Compound, Symmetry, System, Theory, Remark, Result, lab value
orthorhombic cobalt monoboride, Cmcm, -, PBE, -, density of states at the Fermi level 0.347 states/eV per atom; mean Fermi velocity 3.176 10⁵ m/s, -
Hg5S4Se, R3m, -, PET-OMAD-S (machine-learned potential), -, energy of formation -0.19 eV per atom, -
orthorhombic Al4PSb3, Pmm2, -, PBE, -, volume 27.6 Å³ per atom, -
WReS3Se, -, freestanding sheet, r²SCAN+rVV10, -, density of states within about 0.2 eV of the Fermi level 0.456 states/eV per atom, -
h-boron nitride, P63/mmc, uniaxially strained by +2% along [1-100], LDA, -, "energy relative to the unstrained cell 8.974 meV/atom; uniaxial stress, positive in tension 16.77 GPa", -
orthorhombic Nb2Ru4CuAl3, Amm2, -0.8% isotropic strain within the (010) plane, r2SCAN, -, "density of states within about 0.2 eV of the Fermi level 0.498 states/eV per atom; energy relative to the unstrained cell 2.097 meV/atom; mean in-plane stress, positive in tension -2.881 GPa", -
tetragonal ScZn2Ge, P4/mmm, -, SevenNet-0 (machine-learned potential), -, shear modulus (Hill average) 21.07 GPa; Young's modulus (Hill average) 58.69 GPa; elastic constant C11 125.2 GPa; elastic constant C12 90.36 GPa; elastic constant C13 72.70 GPa; elastic constant C33 107.4 GPa, -
cubic Co2MoAl, Fm-3m, -, PET-OMat-S (machine-learned potential), -, shear modulus (Hill average) 43.91 GPa; Young's modulus (Hill average) 121.8 GPa; elastic constant C11 189.8 GPa; elastic constant C12 173.0 GPa; elastic constant C44 109.3 GPa; Poisson's ratio (Hill average) 0.386, -
tetragonal Ta2Nb2CuAgAl10, I4/mmm, +1% isotropic strain within the (001) plane, PBE, -, calculated band gap 0.00 eV, -
monoclinic BAl2AsSb2, Cm, -, MACE-MPA-0 (machine-learned potential), -, energy of formation 0.00 eV per atom, -
rhombohedral K2ClBr, R-3m, "(0001) biaxial strain, ε∥ = +1%, ε⊥ = 0", r²SCAN+D3(BJ), -, mean electron mass 0.41 electron masses, -
portlandite CaH2O2, -, -1.5% isotropic strain within the (0001) plane, PBE+D3(BJ), -, lowest optical phonon at the zone centre (negative if imaginary) 256.6 cm⁻¹; mean electronic relative permittivity 2.753; long-wavelength refractive index (mean over directions) 1.659; birefringence (extraordinary less ordinary index) -0.058, "unstrained CaH2O2 (P-3m1): refractive index = 1.574 (at 589 nm); unstrained CaH2O2 (portlandite, P-3m1): size of the birefringence = 0.029 (optically negative)"
orthorhombic Ba2CaTi3O9, Amm2, -, PBE, -, volume 12.9 Å³ per atom, -
PbSnO2, -, "freestanding sheet, uniaxially strained in-plane by +0.5%, normal to a shortest lattice vector", PBE, doubtful, hole mass (harmonic mean over directions) 3.871 m_e, -
GeSi2N4, R3m, at 4 GPa, PBEsol, -, mean electron mass 0.37 electron masses, -
trigonal Al3GaAs4, P3m1, -, HSE06, -, calculated band gap 1.98 eV, "Ga0.25Al0.75As (alloy, F-43m): band gap = 2.0 eV (300 K, indirect, Schottky barrier photoresponse)"
orthorhombic Ag3CuAl8, C222, "(001) biaxial strain, ε∥ = +1.6%, ε⊥ = 0", r2SCAN, -, "mean in-plane stress, positive in tension 3.185 GPa", -
monoclinic MnCuB8, C2/m, -, PBEsol, -, volume 7.7 Å³ per atom, -
L10 PdHg, -, -, WC, -, volume 17.2 Å³ per atom, volume = 16.95 Å³/atom (diffraction)
L12-ordered CuAu3, -, -, RPBE, -, energy of formation -0.03 eV per atom, CuAu3 (phase not stated): formation enthalpy = -16.1 kJ/mol (298 K)
monoclinic CoNiGeSi, P21/m, -4.5% isotropic strain within the (001) plane, LDA, "doubtful: the average over energy may be far from the value at the Fermi level itself, and can even change the other way", density of states within about 0.2 eV of the Fermi level 0.393 states/eV per atom, -
trigonal InGa3Se4, P3m1, -, HSE06+D3(BJ), -, calculated smallest direct gap 1.375 eV, -
rhombohedral K2TaNbO6, R3m, -1.5% isotropic strain within the (11-20) plane, r2SCAN, -, lattice constant a 5.615 Å; lattice constant c 13.69 Å; density 5.899 g/cm³; mean distance to the nearest neighbour 2.094 Å; shortest distance from K to its first shell of neighbours 2.725 Å; longest distance from K to its first shell of neighbours 2.862 Å, -
Nb2TiVSe8, C2/m, -, LDA, -, calculated band gap 0.00 eV, -